{"formula": "TiNbCN", "sg": "R3m", "xc": "PET-OMat-S (machine-learned potential)", "volume [Å³/atom]": 10.6}
{"formula": "Zr2Ni", "sg": "I4/mcm, no. 140", "case": "at 6 GPa", "xc": "PET-OMAD-S (machine-learned potential)", "remark": "without LO-TO splitting", "top optical phonon [cm-1]": 258}
{"formula": "MoSTe", "case": "sheet", "xc": "GGA-PBE", "calculated smallest direct gap [eV]": 1.537}
{"formula": "Cd3Zn2Se5", "sg": "R3m", "case": "+1% biaxial strain in the (11-20) plane", "xc": "Stillinger-Weber (force field)", "energy relative to the unstrained cell [meV/atom]": 1.701, "mean in-plane stress, positive in tension [GPa]": 1.073}
{"formula": "SrBaRu2O6", "sg": "Fm-3m, no. 225", "case": "at 8 GPa", "xc": "GGA-PBE", "spin polarisation near the Fermi level [%]": 3.62, "largest spin moment on one atom [μB]": 1.125}
{"formula": "SnGe2SiO8", "sg": "C2/m, no. 12", "case": "+1% uniaxial strain along [001]", "xc": "GGA-PBEsol", "lattice constant a [Å]": 8.752, "lattice constant b [Å]": 5.859, "lattice constant c [Å]": 4.528, "density [g/cm³]": 6.009, "mean distance to the nearest neighbour [Å]": 1.847, "shortest distance from O to its first shell of neighbours [Å]": 1.775}
{"formula": "silicon dioxide", "sg": "I-4m2, no. 119", "case": "+1.5% biaxial strain in the (100) plane, other dimensions held", "xc": "GGA-PBEsol", "remark": "doubtful", "hole mass (harmonic mean over directions) [m_e]": 2.721, "energy relative to the unstrained cell [meV/atom]": 4.137}
{"formula": "BaPbF4", "sg": "P4/nmm, no. 129", "xc": "rev-vdW-DF2", "mean electron mass [m_e]": 0.61}
{"formula": "Y4Sb2S3", "sg": "P-43m", "xc": "GGA-PBE", "energy of formation [eV/atom]": -1.05}
{"formula": "Cd4SiS6", "sg": "Cc, no. 9", "xc": "SevenNet-l3i5 (machine-learned potential)", "energy of formation [eV/atom]": -0.65}
{"formula": "SnZnO2", "sg": "C2/m, no. 12", "xc": "r²SCAN", "volume [Å³/atom]": 13.4}
{"formula": "lead carbonate", "sg": "R3m, no. 160", "xc": "r²SCAN", "remark": "without LO-TO splitting", "top optical phonon [cm-1]": 1381, "experimental value": "PbCO3 (Pnma): highest zone-centre phonon 1477 cm⁻¹ (298 K, Raman spectroscopy)"}
{"formula": "BFN", "sg": "P4/mmm, no. 123", "case": "+1% biaxial strain in the (001) plane", "xc": "GGA-PBEsol", "density of states within about 0.2 eV of the Fermi level [states/eV per atom]": 0.264, "spin polarisation near the Fermi level [%]": -40.63, "largest spin moment on one atom [μB]": 3.364, "energy relative to the unstrained cell [meV/atom]": 2.292, "mean in-plane stress, positive in tension [GPa]": 2.922}
{"formula": "zirconium diselenide", "case": "2D sheet", "xc": "r²SCAN", "electron affinity [eV]": 5.11}
{"formula": "TiFePb", "sg": "P-62m", "case": "at 2 GPa", "xc": "GGA-PBEsol", "density of states within about 0.2 eV of the Fermi level [states/eV per atom]": 0.894, "spin polarisation near the Fermi level [%]": -43.44, "largest spin moment on one atom [μB]": 1.988}
{"formula": "BVO4", "sg": "I-4, no. 82", "case": "+0.8% uniaxial strain along [110]", "xc": "r²SCAN", "mean electron mass [m_e]": 2.66}
{"formula": "Mn2STe", "sg": "P3m1, no. 156", "xc": "PET-OMat-S (machine-learned potential)", "remark": "not the ground state", "lowest optical phonon at the zone centre (negative if imaginary) [cm⁻¹]": 41.12}
{"formula": "Pb2HfTiO6", "sg": "P4/mmm, no. 123", "xc": "TPSS", "calculated smallest direct gap [eV]": 1.717}
{"formula": "MgSb2", "sg": "Amm2, no. 38", "xc": "LAK", "remark": "doubtful: it includes the strain energy of another functional's geometry", "energy of formation [eV/atom]": 0.14}
{"formula": "Ir2Au2Ga3Al3", "sg": "Pm, no. 6", "xc": "revPBE", "calculated band gap [eV]": 0.00}
{"formula": "NbVW2", "sg": "P2/m, no. 10", "case": "+2.4% uniaxial strain along [010]", "xc": "SCAN", "density of states within about 0.2 eV of the Fermi level [states/eV per atom]": 0.775, "mean Fermi velocity [10⁵ m/s]": 4.888}
{"formula": "SrCu2Ga", "sg": "R-3m, no. 166", "xc": "r²SCAN", "density of states within about 0.2 eV of the Fermi level [states/eV per atom]": 0.447, "mean Fermi velocity [10⁵ m/s]": 6.560}
{"formula": "TlYCdN2", "sg": "Pmm2, no. 25", "xc": "GGA-PBEsol", "density [g/cm³]": 6.767, "mean distance to the nearest neighbour [Å]": 2.429, "lattice constant a [Å]": 4.186, "lattice constant b [Å]": 4.201, "lattice constant c [Å]": 6.052, "mean distance from the Tl site to its 6 nearest neighbours [Å]": 2.974}
{"formula": "BaNbMnSb2", "sg": "I-4m2, no. 119", "case": "on the lattice of BaNbMnAs2", "xc": "optB88-vdW", "density of states within about 0.2 eV of the Fermi level [states/eV per atom]": 0.533, "spin polarisation near the Fermi level [%]": -24.55, "largest spin moment on one atom [μB]": 2.421}
{"formula": "dilead molybdate", "sg": "C2/m, no. 12", "xc": "GGA-PBE", "remark": "doubtful", "mean electron mass [m_e]": 1.13}
{"formula": "Na2CaOF2", "sg": "P4/mmm", "case": "-0.5% uniaxial strain along [001]", "xc": "GGA-PBEsol", "calculated band gap [eV]": 2.20}
{"formula": "CsRbFe4As4", "sg": "Cmmm", "xc": "PET-OMat-S (machine-learned potential)", "bulk modulus [GPa]": 32}
{"formula": "SnSi3C2Ge2", "sg": "Cm, no. 8", "case": "+0.5% biaxial strain in the (010) plane", "xc": "GGA-PBE", "volume [Å³/atom]": 16.6}
{"formula": "aluminium fluoride", "sg": "Pm-3m, no. 221", "case": "-1% biaxial strain in the (001) plane", "xc": "PET-MAD-S 1.6 (machine-learned potential)", "volume [Å³/atom]": 11.4, "experimental value": "unstrained AlF3 (R-3c): volume 10.92 Å³/atom (diffraction)"}
{"formula": "β-TaRu", "xc": "GGA-PBEsol", "density of states within about 0.2 eV of the Fermi level [states/eV per atom]": 1.489}
{"formula": "Ga2SbBi", "sg": "R3m, no. 160", "xc": "MACE-MPA-0 (machine-learned potential)", "remark": "without LO-TO splitting", "top optical phonon [cm-1]": 190}
{"formula": "TbMn6Pb6", "sg": "P6/mmm, no. 191", "xc": "GGA-PBE", "lattice constant a [Å]": 5.734, "lattice constant c [Å]": 9.575}